Calculated properties

[HSE06@PBE] I8 Sn1 Sr3 (P3m1): theoretical E_g^dir = 2.783 eV
[DFT (PBEsol)] ordered Al0.75In0.25N (Cm): theoretical E_g^dir = 2.212 eV
[GW (G0W0@PBE)] Pt1 Si1 Zr1 (F-43m), in the TiPtSi lattice: theoretical E_g^dir = 2.515 eV
[HSE06 hybrid DFT] Al2 Ga1 N3 (P63mc), under +3.6% shear between [1-100] and [0001]: theoretical E_g^dir = 4.282 eV; vs experimental value: Al2 Ga1 N3 (alloy, P63mc): band gap 4.87 eV (film, optical transmittance and reflectance)
[r2SCAN meta-GGA] Al1 Ga2 P3 (I-4m2): theoretical E_g^dir = 2.125 eV
[HSE06 hybrid DFT] Ge1 O6 Si2 (C222): theoretical E_g^dir = 6.591 eV
[HSE06@PBE] B1 C2 N1 (Pmm2): theoretical E_g^dir = 3.098 eV
[HSE06@PBE] ordered Mg0.5Cd0.5SnO3 (R3), under biaxial strain of -2% in the (0001) plane: theoretical E_g^dir = 3.583 eV
[DFT (PBEsol)] ordered Cd0.5Zn0.5C2N2S2 (I-4), -1.2% axial strain in the [001] direction: theoretical E_g^dir = 3.690 eV
[HSEsol] rhombohedral BaTiO3 (R3m), +3% uniaxial strain along [0001]: theoretical E_g^dir = 4.236 eV; vs experimental value: unstrained BaTiO3 (tetragonal, P4mm): smallest direct gap 3.13 eV (single crystal, 298 K, from k^2 extrapolation, optical absorption edge)
[HSE06@PBE] ordered NaTa0.5Nb0.5O3 (P4/mmm), under +3.38% shear between [001] and [100]: theoretical E_g^dir = 3.868 eV
[HSE06@PBE] As2S3 (P-1), -2.25% uniaxial strain along [100], other dimensions held: theoretical E_g^dir = 2.595 eV; vs experimental value: unstrained As2S3 (phase not stated): smallest direct gap 2.8 eV (single crystal, absorption)